First-principles data

[DFT (r2SCAN)] Al (space group Fm-3m): atomic volume = 15.9 Å3/atom; vs measured: volume = 16.60 Å³/atom (diffraction)
[DFT (PBEsol)] NaLi5S3 (space group Imm2): atomic volume = 16.5 Å3/atom
[DFT (r2SCAN)] LaNi2P2 (space group I4/mmm): DOS within ~0.2 eV of EF = 0.386 states/eV per atom, direction-averaged ωp = 4.056 eV, free-carrier plasma energy in the ab plane = 3.886 eV, Drude plasma frequency for light polarized along c = 4.377 eV, directionally averaged resistivity–mean free path product = 15.39 10⁻¹⁶ Ω m², (ρλ)_ab = 17.02 10⁻¹⁶ Ω m²
[HSE06@PBE] zinc oxide (space group F-43m), (111) in-plane biaxial strain of +2%: calculated direct band gap = 2.348 eV; vs measured: unstrained ZnO (zinc blende, F-43m): band gap = 3.27 eV
[DFT (PBEsol)] carobbiite (potassium fluoride), (001) in-plane biaxial strain of -1.5%: density = 2.640 g cm⁻³, average nearest-neighbor distance = 2.615 angstrom, shortest bond length from F to its first coordination sphere = 2.615 angstrom, largest F–ligand distance in the first coordination shell = 2.672 angstrom, strain perpendicular to the (001) plane = 0.635 %; vs measured: unstrained KF (cubic, Fm-3m): density = 2.48 g/cm³ (298 K)
[DFT (PBEsol)] zinc-blende cadmium telluride, (001) in-plane biaxial strain of +1.5% (remark: without LO-TO splitting): highest-frequency Γ mode without LO–TO splitting = 140 cm⁻¹; vs measured: unstrained CdTe (F-43m): highest zone-centre phonon = 141 cm⁻¹ (Raman scattering)
[DFT (PBE)] cubic potassium tantalate, (001) in-plane biaxial strain of +2%: atomic volume = 13.3 Å3/atom; vs measured: unstrained KTaO3 (Pm-3m): volume = 12.69 Å³/atom (298 K, diffraction)
[DFT (PBEsol)] dolomite CaMgC2O6 (space group R-3): lowest q = 0 optical phonon frequency ν_opt (minus sign if imaginary) = 147.4 cm⁻¹, directionally averaged lattice thermal conductivity κL at room temperature = 6.637 W/mK, phonon thermal conductivity perpendicular to the c-axis at room temperature = 7.056 W/mK, κL along the c axis at room temperature = 5.798 W/mK, orientation-averaged phonon thermal conductivity at room temperature for isotopically pure material = 6.677 W/mK; vs measured: thermal conductivity = 5.3 W/(m K) (dolomite, at Earth-surface temperature), thermal conductivity = 4.7 W/(m K) (dolomite, single crystal, in the basal plane, 298 K), thermal conductivity = 4.3 W/(m K) (dolomite, single crystal, along c, 298 K)
[DFT (PBE)] Cs4IBr3 (space group Im-3m): longitudinal wave speed cL in a polycrystal = 2.521 km/s, isotropic aggregate VS = 1.392 km/s, Debye characteristic temperature from elastic data = 132.9 K
[DFT (PBEsol)] MoAg2 (space group Immm), on the lattice of MoPt2: net magnetization = 0.18 Bohr magnetons per atom
[vdW-DF-cx] TiPtSi (space group F-43m): E_form = -0.93 eV/atom
[DFT (r2SCAN)] rock-salt titanium carbide (space group Fm-3m), under an applied pressure of 3 GPa: atomic volume = 10.0 Å3/atom; vs measured: TiC (Fm-3m) at ambient pressure: volume = 10.13 Å³/atom (diffraction)